Computed values

SnGe2C3Si2 (space group P1) ((001) plane strained biaxially by +1.2%) was studied in HSE06, where its atomic volume equals 14.4 Å³ per atom.
Ag12Ga3Sn (space group P4/mmm) was studied in r2SCAN, where its atomic volume equals 17.4 Å³ per atom.
Within PET-OMat-S (machine-learned potential), VMn3Ag3Se8 (space group R-3m) is found to have an atomic volume of 21.1 Å³ per atom.
Within r2SCAN, NbIrCoCu (space group F-43m) is found to have an atomic volume of 13.6 Å³ per atom.
Experimentally, C4H6N6O3 (C2/c) at ambient pressure has a volume of 9.76 Å³/atom (100 K, diffraction). C4H6N6O3 (space group C2/c) (P = 3 GPa) was studied in rVV10, where its atomic volume equals 8.3 Å³ per atom.
Co2NiTi (space group P4/mmm) (P = 2.5 GPa) was studied in PBEsol, where its atomic volume equals 11.0 Å³ per atom.
RbScGaF7 (space group Amm2) (+2.4% uniaxial strain along [001]) was studied in r2SCAN, where its atomic volume equals 13.7 Å³ per atom.
Within r2SCAN, Si5CSn4 (space group R3m) is found to have an atomic volume of 23.5 Å³ per atom.